Simulation summary

When Cs2KIrO6 (Fm-3m) is calculated with DFT-HSE06, the theoretical direct gap Eg,dir is 1.500 eV.
We ran MACE-MPA-0 (machine-learned potential) on ordered PbS0.2Se0.4Te0.4 (R3m) and found that its shear modulus (VRH average) is 21.43 GPa, its isotropic Young's modulus in the Voigt–Reuss–Hill (VRH) scheme is 54.95 GPa, its largest normal-mode wavenumber at the simulation cell's Brillouin-zone center is 210.9 cm-1, its total energy with respect to the R-3m configuration with 29% unlike-atom pairs is -0.839 meV per atom, its Voigt-Reuss-Hill Poisson ratio ν_VRH is 0.282 and its longitudinal sound speed in the polycrystalline material is 3.012 km s⁻¹.
We ran MACE-MPA-0 (machine-learned potential) on CoNi2Si4 (R-3m) and found that its K0 is 149 GPa.
When Ge2MgNi (Cmcm) is calculated with BLYP, the density of states within about 0.2 eV of the Fermi energy is 0.347 states/eV per atom.
We ran DFT-PBEsol on SiO2 (C2/m) and found that its volume is 8.2 Å3/atom. When SiO2 (P3221) is measured, the volume is 12.56 Å³/atom (diffraction).
When C4H5NO3 (P2_12_12_1) (at p = 4 GPa) is calculated with DFT (LDA) (remark: doubtful), the electron effective mass is 5.46 m_0.
We ran BEEF-vdW on FeIrNi6 (P-3m1) (remark: doubtful: it includes the strain energy of another functional's geometry) and found that its heat of formation is -0.01 eV per atom.
When YGaO3 (P4mm) (on the lattice of BiGaO3) is calculated with HSE06+D3, the theoretical direct gap Eg,dir is 5.008 eV and the hole effective mass mh* harmonically averaged over directions is 0.951 m_0.